Simulation summary

compound  space group  system  method  remark  volume [Å^3/atom]  experiment
HfWO4  #129  (001) in-plane biaxial strain of -1%  PBEsol  -  10  -
HgTe  F-43m  -1% biaxial strain in the (110) plane  PET-MAD-S 1.6 (machine-learned potential)  -  35  unstrained HgTe (F-43m): volume = 33.70 Å³/atom (diffraction)
ordered MgP0.5Sb1.5  #36  -  GAM  -  33  -
ZnSnGeO5  #15  -  SevenNet-l3i5 (machine-learned potential)  -  14  -
Au2InBi2  #194  at p = 2 GPa  PET-OMat-S (machine-learned potential)  -  26  -
TiRhP  Pnma  -  HSEsol  -  13  -
Y5ScNi2Zn4  C2/m  +3% biaxial strain in the (001) plane  PBEsol  -  21  -
SrAu2GeTe4  #23  -  SevenNet-l3i5 (machine-learned potential)  doubtful: it relaxed to a cell whose proportions differ from the given one's by over 8%  33  -
C14H8N2  #4  -  PET-MAD-S 1.6+D3(BJ) (machine-learned potential)  -  10  volume = 10.79 Å³/atom (173 K, diffraction)
CoAg3Cu2  C2/m  spins parallel  LDA  -  13  -
Sc2TiInO6  #146  at p = 6 GPa  PET-OMat-S (machine-learned potential)  -  12  -
GdPdAl  #62  -  PET-OMat-S (machine-learned potential)  -  21  -
FePt4Pd  #123  parallel spin alignment  LDA  -  14  -
Ca2LiGa3Al4  #115  -  r²SCAN  -  20  -
Ga2AlN3  P3m1  -1% biaxial strain in the (0001) plane  PBEsol  -  11  -
Eu2MgH6  P-3m1  -  r²SCAN  -  11  -
Pd4AuIn  #12  (001) in-plane biaxial strain of +1.6%  PET-OMAD-S (machine-learned potential)  -  16  -
Nb8Co4SnSb3  Cm  -  PBEsol  -  17  -
RuCo3NiAg3  #1  P1-type order, 40% pairs of dissimilar atoms  r²SCAN  doubtful  14  -
HfPdSb  #189  (0001) in-plane biaxial strain of +0.5%  rMS-RPBEl  -  19  -
Pb3BeS2Se2  #160  -  PBEsol  -  24  -
NaClF  #139  (110) in-plane biaxial strain of -1.6%  PBEsol  -  17  -
ordered Cd0.8Zn0.2O  #160  -  PBEsol+D3  -  15  -
C7H4BrNSe  P21  -  r²SCAN+D3(BJ)  -  13  -
Mg3ZnGe8O20  #6  -  PBEsol  -  10  -
Ga4Te2SeS  Pm  +2% uniaxial strain along [010]  SevenNet-l3i5+D3(BJ) (machine-learned potential)  -  27  -
Zr2N  #141  -  PBEsol+SOC  -  16  -
lead carbonate (PbCO3)  #59  -  HSE06  -  13  PbCO3 (Pnma): volume = 13.54 Å³/atom (diffraction)
Zr2Si  I4/mcm  +1.2% uniaxial strain along [110]  CHGNet 0.3.0 (machine-learned potential)  -  20  unstrained Zr2Si (I4/mcm): volume = 19.29 Å³/atom (diffraction)
BaCu2O2  #141  uniaxial strain ∥ [001]: +3%  PBEsol  -  16  unstrained BaCu2O2 (I41/amd): volume = 16.48 Å³/atom (diffraction)
YbFe2Ge2  #139  FM  r²SCAN-L  doubtful  16  -
4Hb-TaSe2  P63/mmc  -2.4% biaxial strain in the (10-10) plane  rev-vdW-DF2  -  21  unstrained TaSe2 (P63/mmc): volume = 21.75 Å³/atom (diffraction)